We ran r2SCAN+SOC on orthorhombic SrIn5 (Cmmm) and found that its calculated energy gap is 0.00 eV. We ran HSEsol on monoclinic RbCrCl3 (C2/c) (remark: not the ground state) and found that its calculated energy gap is 3.20 eV. When the (11-20) hexagonal ordered ScP0.5As0.5 surface (P63/mmc) (9.4 Å film) is calculated with r2SCAN, the calculated energy gap is 0.00 eV. We ran HSE12s on the (110) monoclinic GdCuS2 surface (P21/c) (9.3 Å film) and found that its calculated energy gap is 2.23 eV. When monoclinic La2AgAs2S (C2/m) is calculated with r2SCAN0, the calculated energy gap is 1.67 eV. When monoclinic Cu2Co2TiSnSe8 (C2/m) is calculated with HSE06 (remark: doubtful), the calculated energy gap is 0.27 eV. When the (001) surface of Ti2Sn (Pnma) (17.1 Å film) is calculated with PBEsol, the calculated energy gap is 0.00 eV. When LaOBiS2 (P4/nmm) is measured, the band gap is 1.1 eV (layered BiS2-type, ceramic, 300 K, ultraviolet photoemission). When tetragonal LaOBiS2 (P4/nmm) is calculated with MN15, the calculated energy gap is 3.06 eV. We ran HSE06 on orthorhombic Sn2Pb2GeSTe4 (Imm2) and found that its calculated energy gap is 0.87 eV. We ran r2SCAN on monoclinic In3AlGaP5 (Pm) and found that its calculated energy gap is 1.33 eV. We ran r2SCAN+D3(BJ)-ATM on the (110) tetragonal ordered LaAs0.5Sb0.5 surface (P4/mmm) (18.9 Å film) and found that its calculated energy gap is 0.00 eV. Experimentally, Cu0.75Ni0.25 (alloy, Fm-3m) has a band gap of 0 eV (metallic, no gap). When tetragonal NiCu3 (I4/mmm) is calculated with r2SCAN-L, the calculated energy gap is 0.00 eV. When the (100) tetragonal Au2AgIn surface (I-4m2) (4.1 Å film) is calculated with HSEsol+SOC, the calculated energy gap is 0.00 eV. We ran HSE06 on rhombohedral RbScS2 (R-3m) and found that its calculated energy gap is 2.81 eV. We ran PBEsol+DMFT on the (001) orthorhombic Cr3Co surface (Cmcm) (6.0 Å film) and found that its calculated energy gap is 0.00 eV. We ran DD-r2SCANH on InSiS3 (P-31m) and found that its calculated energy gap is 2.64 eV. We ran TASK on the (110) tetragonal Ta2NbMo3 surface (P4/mmm) (9.0 Å film) and found that its calculated energy gap is 0.00 eV. We ran HSE06 on the (110) surface of Ni3AgAl4 (P4/mmm) (10.2 Å film) and found that its calculated energy gap is 0.00 eV. We ran PBEsol on the (11-20) surface of YZrN2 (R-3m) (13.2 Å film) and found that its calculated energy gap is 0.00 eV. When a 2D form of monoclinic HfSn2PtSe8 (Cm) (1 layer) is calculated with HSE06+D3, the calculated energy gap is 1.59 eV. When the (100) tetragonal Ag2Sn surface (I4/mmm) (9.1 Å film) is calculated with PBEsol+D3, the calculated energy gap is 0.00 eV. When tetragonal NiAu8 (I4/mmm) is calculated with r2SCAN, the calculated energy gap is 0.00 eV. We ran N12-SX on the (11-20) rhombohedral K4CdBi2 surface (R-3m) (9.1 Å film) and found that its calculated energy gap is 0.61 eV. We ran HSE06 on the (110) tetragonal YSc2Ni3 surface (P4/mmm) (6.8 Å film) and found that its calculated energy gap is 0.00 eV.